Simulation summary

## WC (tungsten carbide) (Cmcm, No. 63)
GGA-PBEsol results
crystal density: 14.79 g/cm3
average nearest-neighbor distance: 2.124 angstrom
a: 3.017 angstrom
b-axis length: 9.808 angstrom
lattice parameter c: 2.973 angstrom
mean bond length between the C site and its 2 nearest neighbours: 2.124 angstrom
experimental value: WC (P-6m2): density 15.67 g/cm³

## cobalt platinum selenide CoPtSe4 (P2/m, No. 10), +3% strain along [010], no Poisson relaxation
r²SCAN+rVV10 results
remark: without LO-TO splitting
top zone-centre optical mode: 277 1/cm

## lanthanum cobalt silicide LaCo2Si2 (Fmmm, No. 69)
HSE results
volume: 15.8 Å³/atom
experimental value: LaCo2Si2 (I4/mmm): volume 16.27 Å³/atom (diffraction)

## palladium telluride Pd4Te (P-421c, No. 114)
GGA-PBEsol results
volume: 16.7 Å³/atom

## magnesium yttrium platinum silicide Mg3Y3PtSi2 (P-62m, No. 189)
PET-OMat-S (machine-learned potential) results
c44: 63.05 GPa
Poisson's ratio (Voigt–Reuss–Hill average): 0.223
polycrystalline longitudinal sound velocity: 5.382 km s⁻¹
shear sound speed (polycrystalline): 3.213 km s⁻¹
θD from elastic constants: 381.3 K

## Mg6S5Se (P-3m1, No. 164)
TASK results
average electron effective mass: 0.38 m0

## CdZn3Hg2S5Se (Cm, No. 8)
r²SCAN+rVV10 results
heat of formation: -0.70 eV per atom

## BeZn4Se4Te (Imm2, No. 44)
r²SCAN results
average electron effective mass: 0.15 m0

## chromium nitride Cr3N2 (R-3m, No. 166), under uniaxial strain of -2.4% in the [1-100] direction
r²SCAN+rVV10 results
volume: 8.6 Å³/atom

## Al2SiO5 (Cmcm, No. 63)
rigid-ion Morse (force field) results
remark: doubtful: it relaxed to a cell whose proportions differ from the given one's by over 8%
volume: 9.4 Å³/atom
experimental value: Al2SiO5 (P-1): volume 9.17 Å³/atom (diffraction)

## PtPdGeSi (Pmn21, No. 31)
optB86b-vdW results
volume: 15.8 Å³/atom

## InGa3N3Sb (Pm, No. 6)
HSE results
volume: 18.1 Å³/atom